Computed values

1. defect stannite HgIn2Te4: AM05 formation enthalpy -0.28 eV per atom
2. LiBiCl4 [C2/m, monoclinic], two-dimensional (2D) nanosheet, 1 layer thick: DFT (LDA) formation enthalpy -1.46 eV per atom
3. NbPO5 [P4/nmm]: DFT-PBE formation enthalpy -2.47 eV per atom
4. ZrSnS2Se2 [P2/m], sheet, 1 layer: DFT (LDA) formation enthalpy -0.88 eV per atom
5. AgIn [C2/m]: DFT-r2SCAN formation enthalpy 0.01 eV per atom
6. Na2LiRh3O6 [C2/m]: DFT-r2SCAN formation enthalpy -1.36 eV per atom
7. WSSe [Cm]: TPSS (remark: doubtful: it includes the strain energy of another functional's geometry) formation enthalpy -0.66 eV per atom
8. Sr5Sb2PO12 [P-1, triclinic]: DFT-PBEsol formation enthalpy -2.31 eV per atom
9. FeSi-type PtAl: DFT-PBE formation enthalpy -1.04 eV per atom [lab value: formation enthalpy = -47.95 kcal/mol (298 K)]
10. TiNbSi4 [Amm2, orthorhombic]: DFT-PBEsol formation enthalpy -0.59 eV per atom
11. Pb5SSe2Te2 [R3m]: MACE-MPA-0 (machine-learned potential) formation enthalpy -0.50 eV per atom
12. Ga2AsSb [P3m1, trigonal]: SevenNet-l3i5 (machine-learned potential) formation enthalpy -0.20 eV per atom
13. PbCdTe2 [R-3m, rhombohedral]: DFT-r2SCAN (remark: doubtful: it includes the strain energy of another functional's geometry) formation enthalpy -0.45 eV per atom
14. Sn4Pt4S8Te3Se5 [Cm, monoclinic]: DFT (LDA) (remark: doubtful: it includes the strain energy of another functional's geometry) formation enthalpy -0.38 eV per atom
15. InGa4Al3Sb4As4 [Pm]: r2SCAN+D3(BJ) (remark: doubtful: it includes the strain energy of another functional's geometry) formation enthalpy -0.31 eV per atom
16. Ru2Ni2SnGeSi2 [Pm, monoclinic]: SevenNet-l3i5 (machine-learned potential) (remark: doubtful: it relaxed to a cell whose proportions differ from the given one's by over 8%) formation enthalpy -0.36 eV per atom
17. gamma-Si3N4: DFT-r2SCAN formation enthalpy -1.16 eV per atom [lab value: formation enthalpy = -776 kJ/mol, or -1.149 eV/atom (powder, oxide melt drop solution calorimetry)]
18. Fe2Co3Ni3 [P-4m2, tetragonal]: DFT-PBE formation enthalpy -0.06 eV per atom
19. HfZr7C3N5 [Cm, monoclinic]: DFT-PBEsol formation enthalpy -1.63 eV per atom
20. MoWReS6 [Cm, monoclinic]: PBE+D3(BJ) formation enthalpy -0.77 eV per atom
21. ReSTe [F-43m, cubic]: DFT-r2SCAN formation enthalpy -0.44 eV per atom
22. In4Ga2P3As3 [Cm]: DFT (LDA) (remark: doubtful: it includes the strain energy of another functional's geometry) formation enthalpy -0.23 eV per atom
23. B4AlAs5 [Imm2]: DFT-PBE formation enthalpy 0.01 eV per atom
24. CoPtSi2 [P21]: DFT-PBEsol formation enthalpy -0.53 eV per atom
25. BaSrCu4O4 [I-4m2, tetragonal]: SevenNet-l3i5 (machine-learned potential) formation enthalpy -1.36 eV per atom
26. beta-Bi2Pd: DFT-PBE formation enthalpy -0.21 eV per atom
27. Be4La2YScO10 [P1, triclinic]: DFT (LDA) (remark: doubtful: it includes the strain energy of another functional's geometry) formation enthalpy -3.47 eV per atom
28. GaAlN2 [Pmn2_1, orthorhombic]: DFT (LDA) (remark: doubtful: it includes the strain energy of another functional's geometry) formation enthalpy -1.28 eV per atom
29. HfSnO4 [C2/m, monoclinic]: optB88-vdW formation enthalpy -2.75 eV per atom
30. CrFeTe2 [P-3m1, trigonal]: DFT-PBEsol (remark: doubtful) formation enthalpy 0.01 eV per atom
31. SrLi3 [Fm-3m]: PET-OMAD-S (machine-learned potential) formation enthalpy 0.07 eV per atom
32. CdZn3O4 [R3m, rhombohedral]: PBE+D3 (remark: doubtful: it includes the strain energy of another functional's geometry) formation enthalpy -1.32 eV per atom